Compound  Space group  System  Method  Remark  Result  lab value
CsKO₂  C2/c  Ca atom occupying a K lattice site, 1/8 substitution  r²SCAN  -  total spin moment ms of the cell 1 μ_B; largest on-site spin moment 0.038 μ_B  -
CaZnO₂  Pnma  -  r²SCAN  -  ρ_calc 4.763 g/cm^3; mean NN distance 2.074 Å; unit cell dimension a 5.590 Å; length of lattice vector b 3.193 Å; c-axis lattice parameter 10.74 Å; average bond length from Ca to its 7 closest atoms 2.443 Å  -
In₅Ga₃As₈  R3  Pb atom occupying a Ga lattice site, 1/6 substitution  HSE  doubtful: it includes the strain energy of another functional's geometry  energy of substitution 0.96 eV  -
BeAg₂SnS₄  I4̄2m  Ga atom occupying a Sn lattice site, 1/4 substitution  r²SCAN  -  unit cell dimension a 5.213 Å; c-axis lattice parameter 12.21 Å; mean dopant-site bond length (CN = 4) 2.299 Å; ΔV_atom/V_atom -1.962 %  -
Sc4RhInGa2  R-3m  (10-10) surface, 5.5 Å film  HSE  doubtful: it includes the strain energy of another functional's geometry  surface formation energy 1.32 J m⁻²  -
RhCo₄  R3̄m  -  GGA-PBEsol  -  unit cell dimension a 2.533 Å; c-axis lattice parameter 30.41 Å; ρ_calc 9.987 g/cm^3; mean NN distance 2.451 Å; closest atom–atom distance 2.430 Å  -
Nb₂WSi₃Ge₃  C2  -  PET-OMAD-S (machine-learned potential)  -  mean atomic volume 14.8 Å³/atom  -
Nb5CrMn4  P4/mmm  (101) surface, 11.9 Å film  r²SCAN  -  electronic density of states near the Fermi level (within about 0.2 eV) 0.579 states/eV per atom; electron spin polarization in an energy window around EF -4.85 %; largest on-site spin moment 4.100 μ_B  -
Ta₃ReSe₈  Imm2  -  rev-vdW-DF2  doubtful: it includes the strain energy of another functional's geometry  E_f -0.72 eV atom⁻¹  -
MgCd₃Zn₂O₆  R3  neutral O-site vacancy (site 4 of 4), vs. pure elements, 24 atoms/cell  MACE-MPA-0 (machine-learned potential)  -  energy of formation 3.02 eV  -
BaSrNiBiO₆  I4̄m2  -  GGA-PBEsol  -  calculated band gap 0.00 eV  -
Ga₅AlN₃As₃  P31m  -  vdW-DF-cx  -  electronic density of states near the Fermi level (within about 0.4 eV) 0.129 states/eV per atom  -
HfZr₄CN₄(010) surface  Imm2  4.6 Å thin film  r²SCAN  -  workfunction 2.67 eV  -
Cu₃NiSe₄  P4̄3m  -  MACE-MPA-0 (machine-learned potential)  -  E_f -0.15 eV atom⁻¹  -
Zn₁₀S₂TeSe₇  P1  dopants close together  r²SCAN+SOC  doubtful: it includes the strain energy of another functional's geometry  pair interaction energy (negative = attractive) -0.006 eV  -
TlZnCl₃  Cc  neutral Cl-site vacancy (site 3 of 3), vs. pure elements, 30 atoms/cell  r²SCAN  -  energy of formation 3.76 eV  -
Ti₃CoNi₃Zn  Cm  -  GGA-PBEsol  -  electronic density of states near the Fermi level (within about 0.4 eV) 0.938 states/eV per atom; Ti₃Co₄Zn–Ti₃Ni₄Zn mixing energy (R3̄m endmembers as reference) -1.896 meV atom⁻¹  -
IrNiO4  I41md  (110) surface, 6.6 Å film  r²SCAN  -  electronic density of states near the Fermi level (within about 0.2 eV) 0.419 states/eV per atom; electron spin polarization in an energy window around EF 5.01 %; largest on-site spin moment 1.541 μ_B  -
Ir₆InAl  P4/mmm  Au atom occupying an Ir lattice site (next to 4 In and 8 Ir), 1/24 substitution  r²SCAN  -  unit cell dimension a 3.916 Å; c-axis lattice parameter 7.745 Å; mean dopant-site bond length (CN = 12) 2.829 Å; ΔV_atom/V_atom 0.646 %  -
ScAgSe₂(100) surface  P2₁2₁2₁  7.9 Å thin film  HISS+SOC  -  calculated band gap 2.89 eV  -
Hf3NbCN2  Imm2  (010) surface, 4.5 Å film  GGA-PBEsol  -  workfunction 3.01 eV  -
HfPdAgAl(110) surface  F4̄3m  11.4 Å thin film  HSE  -  workfunction 4.11 eV  -
Mg₃Zr  P4/mmm  neutral Zr-site vacancy, 48-atom supercell  DFT-LDA  -  electronic density of states near the Fermi level (within about 0.4 eV) 0.671 states/eV per atom  -
RaCa2As2  P-3m1  (11-20) surface, 7.3 Å film  r²SCAN  -  CBM depth below vacuum 2.66 eV  -
lithium aluminum diselenide  I4̄2d  Ge atom occupying an Al lattice site, 10% Ge substitution  HSE  -  calculated largest gap near EF 1.842 eV; calculated ε(lowest unoccupied) − ε(highest occupied) 0.806 eV; total spin moment ms of the cell 1 μ_B; largest on-site spin moment 0.166 μ_B  undoped LiAlSe2 (Pna21): band gap 3.6 eV (powder, optical band gap)
Sr6Pt2Pd  P-31m  (11-20) surface, 11.0 Å film  HSE  -  calculated band gap 0.00 eV  -
Ba₂Bi₂O₇  Imma  Rb atom occupying a Ba lattice site (site 2 of 2), 1/8 substitution  GGA-PBEsol  -  energy of substitution 4.61 eV  -
TaIr₈  I4/mmm  -  MS-PBEl  -  calculated band gap 0.00 eV  -
Rh₅Co₇  P3m1  Ag atom occupying a Rh lattice site (site 4 of 5), 6.67% Ag substitution  r²SCAN  -  electronic density of states near the Fermi level (within about 0.4 eV) 0.873 states/eV per atom; electron spin polarization in an energy window around EF -38.08 %; total spin moment ms of the cell 48.67 μ_B; largest on-site spin moment 2.086 μ_B  -
KSr₂BiO₅  Immm  -  DD-RSH-CAM  -  calculated band gap 4.60 eV  -
Ag₃PS₃  R3c  -  MACE-MPA-0 (machine-learned potential)  doubtful: it relaxed to a cell whose proportions differ from the given one's by over 8%  elastic stiffness coefficient c44 6.79 GPa; highest Γ-point phonon frequency of the simulation cell 407.7 cm⁻¹; Poisson's ratio (Voigt–Reuss–Hill average) 0.386; longitudinal acoustic velocity (polycrystalline average) 2.967 km s⁻¹; transverse acoustic velocity vT in polycrystalline form 1.281 km s⁻¹; Debye characteristic temperature from elastic data 154.1 K  -
Mg7CuSi4  P-1  close pair  r²SCAN  -  electronic density of states near the Fermi level (within about 0.4 eV) 0.245 states/eV per atom; pair interaction energy (negative = attractive) -0.106 eV  -